First-principles data

| Compound | Space group | experiment | Method | Result |
|---|---|---|---|---|
| B1 OZn | - | OZn (P63mc): shear modulus 45.6 GPa (polycrystal, 298 K, density 5700 kg/m3, read from graph), Young's modulus 116 GPa (ceramic, 298 K, 1.8% porosity) | PBE | G_VRH 60.29 GPa; Hill-averaged Young's modulus 161.1 GPa; elastic modulus C11 215.4 GPa; elastic modulus C12 137.6 GPa; elastic modulus C44 80.89 GPa |
| Ca2O6SiTi | P4/mmm | Ca2O6SiTi (Fm-3m): shear modulus 109 GPa (ultrasonic interferometry) | rigid-ion Morse (force field) | G_VRH 108.0 GPa; Hill-averaged Young's modulus 275.2 GPa; elastic modulus C11 387.8 GPa; elastic modulus C12 74.32 GPa; elastic modulus C13 154.0 GPa; elastic modulus C33 291.0 GPa |
| CdZn4S5 | I-4m2 | - | MACE-MPA-0 (machine-learned potential) | G_VRH 27.17 GPa; Hill-averaged Young's modulus 71.71 GPa; elastic modulus C11 112.1 GPa; elastic modulus C12 28.91 GPa; elastic modulus C13 56.42 GPa; elastic modulus C33 90.09 GPa |
| t-O2Zr | - | Young's modulus 205 GPa (298 K, partially stabilised with 3 mol% Y2O3); O2Zr (monoclinic, P21/c): shear modulus 97 GPa (polycrystal, extrapolated to zero porosity) | PET-OMAD-S+D3(BJ) (machine-learned potential) | G_VRH 91.53 GPa; Hill-averaged Young's modulus 236.9 GPa; elastic modulus C11 376.4 GPa; elastic modulus C12 212.6 GPa; elastic modulus C13 67.28 GPa; elastic modulus C33 322.0 GPa |
| AsCd2I | P3m1 | - | SevenNet-0 (machine-learned potential) | G_VRH 6.12 GPa; Hill-averaged Young's modulus 16.44 GPa; elastic modulus C11 45.43 GPa; elastic modulus C12 26.82 GPa; elastic modulus C13 5.59 GPa; elastic modulus C33 17.95 GPa |
| defect chalcopyrite CdIn2Te4 | - | - | PBEsol | G_VRH 14.32 GPa; Hill-averaged Young's modulus 36.30 GPa; elastic modulus C11 36.84 GPa; elastic modulus C12 18.90 GPa; elastic modulus C13 21.02 GPa |
| Ag2S4SnTl2 | Ibam | - | MACE-MPA-0 (machine-learned potential) | G_VRH 8.32 GPa; Hill-averaged Young's modulus 22.60 GPa; Poisson's ratio ν_H in the Hill approximation 0.359; longitudinal wave speed c_L in a polycrystal 2.482 km s⁻¹; polycrystalline shear wave velocity 1.165 km s⁻¹; Debye temperature Θ_D from the average sound velocity 131.4 K |
| B2NP | P-6m2 | - | MACE-MPA-0+D3(BJ) (machine-learned potential) | G_VRH 49.86 GPa; Hill-averaged Young's modulus 132.9 GPa; elastic modulus C11 481.2 GPa; elastic modulus C12 303.4 GPa; elastic modulus C13 -13.71 GPa; elastic modulus C33 113.7 GPa |
| zinc-blende Si0.5Ge0.5 | F-43m | - | PET-OMAD-S (machine-learned potential) | G_VRH 46.46 GPa; Hill-averaged Young's modulus 116.0 GPa; ΔE relative to P3m1 -4.38 meV atom⁻¹; Poisson's ratio ν_H in the Hill approximation 0.248; empirical Vickers hardness estimate 7.016 GPa; longitudinal wave speed c_L in a polycrystal 5.928 km s⁻¹ |
| AlGa3Bi4 | P-43m | - | PBEsol | G_VRH 21.16 GPa; Hill-averaged Young's modulus 54.39 GPa; elastic modulus C11 61.58 GPa; elastic modulus C12 32.60 GPa; elastic modulus C44 27.26 GPa |
| Ru2Sc3 | P6_3/m | - | PET-MAD-S 1.6 (machine-learned potential) | G_VRH 29.22 GPa; Hill-averaged Young's modulus 80.07 GPa; elastic modulus C11 126.9 GPa; elastic modulus C12 82.77 GPa; elastic modulus C13 78.49 GPa; elastic modulus C33 210.8 GPa |
| Si4Ti2VZr | Pmmm | - | PET-OMat-S (machine-learned potential) | G_VRH 47.56 GPa; Hill-averaged Young's modulus 127.1 GPa |